Computed values

- Cd₄Pd₁₅Pt (space group P4/mmm, no. 123), (100) face: DFT-r2SCAN surface energy γ 1.54 J/m^2
- L21 AgAuZn₂: DFT-r2SCAN V/N 15.5 Å³/atom [measured: volume = 15.60 Å³/atom (diffraction)]
- F₆IrZn (space group R3̄, no. 148): DFT-r2SCAN (remark: the magnetic order is undecided) net magnetization 0.12 μB per atom
- Au₈Nb (space group I4/mmm, no. 139): DFT-r2SCAN V/N 17.8 Å³/atom
- FeMn₂O₆Sb (space group Pc, no. 7): DFT-r2SCAN E(lowest non-altermagnetic order) − E(lowest altermagnetic order) -3.7 meV per magnetic atom
- Cu2ZnSiTeSe3 (space group Cm): DFT-r2SCAN formation energy -0.41 eV atom⁻¹
- UCuP2 (space group I4/mmm): DFT-r2SCAN mass density 8.86 g/cc, formation energy with respect to competing phases 21 meV/atom, atomization energy per atom 4.83 eV atom⁻¹, N(EF) 0.65 per eV per atom [measured: UCuP2 (tetragonal): density = 9.01 g/cm³]
- Ca₃Si₄Sr₅ (space group Pm, no. 6): derived from diffusion Monte Carlo on cohesion (with LDA's fixed nodes) and from the RPA on formation and cohesion (on r²SCAN's orbitals) amount by which the random phase approximation underestimates the cohesive energy 0.18 eV atom⁻¹
- 211 MAX phase AlCTi₂: DFT-r2SCAN rigidity modulus 123 GPa, Young modulus 289 GPa [measured: shear modulus = 118 GPa, Young's modulus = 277 GPa (MAX phase)]
- Ca2PF (space group Pmmn): DFT-HSE06 computed band gap 1.89 eV
- Sc2Re2B2C (space group C2/m): DFT-r2SCAN net magnetization 0.00 μB per atom
- Mo3B2 (space group P4/mbm): DFT-r2SCAN rigidity modulus 186 GPa, Young modulus 467 GPa
- Ti5Nb3 (space group Pmm2): DFT-r2SCAN formation energy 0.05 eV atom⁻¹
- thortveitite-type manganese pyroarsenate: r²SCAN+U computed band gap 2.41 eV
- P₂S₆Sr₂ (space group P2₁/c, no. 14): r²SCAN+rVV10 computed band gap 3.51 eV
- InMo₃Te₃ (space group P6₃/m, no. 176): r²SCAN+rVV10 formation energy -0.28 eV atom⁻¹